MnRh [Pm-3m, No. 221] | SCAN | net magnetization: 2.07 μ_B/atom
Co5La [Cccm, No. 66], under uniaxial strain of -2.4% in the [010] direction | DFT-LDA (remark: doubtful) | net magnetization: 0.94 μ_B/atom; vs experiment: unstrained Co5La (P6/mmm): saturation moment per atom = 1.22 μB
MnCo [Cmmm, No. 65], P = 6 GPa | GGA-PBE | net magnetization: 1.61 μ_B/atom
alpha′-FeCo, (001)-plane biaxial strain: -3.6%, cell clamped out of plane | GGA-PBEsol | net magnetization: 2.15 μ_B/atom; vs experiment: unstrained Fe0.5Co0.5 (Pm-3m): saturation moment per atom = 2.42 μB (magnetization)
MnCaS3 [P6_3mc, No. 186] | r²SCAN | net magnetization: 0.60 μ_B/atom
CrTi6C4Al [P-6m2, No. 187] | GGA-PBE | net magnetization: 0.18 μ_B/atom
MnS2 [Fd-3m, No. 227] | r²SCAN | net magnetization: 0.99 μ_B/atom
In2AuCo [Cmmm, No. 65], (100) plane strained biaxially by +1% | GGA-PBE (remark: doubtful) | net magnetization: 0.27 μ_B/atom
Ni4TiGeO8 [F-43m], +2.25% biaxial strain in the (111) plane | HSE03 | net magnetization: 0.57 μ_B/atom
FeTa2Hf [P4/mmm, No. 123] | GGA-PBE | net magnetization: 0.14 μ_B/atom
CrF3 [R-3c], +2.4% biaxial strain in the (0001) plane | GGA-PBEsol | net magnetization: 0.75 μ_B/atom
AgCo2 [I4/mcm, No. 140], same cell size and shape as Co2Cu | GGA-PBEsol | net magnetization: 1.06 μ_B/atom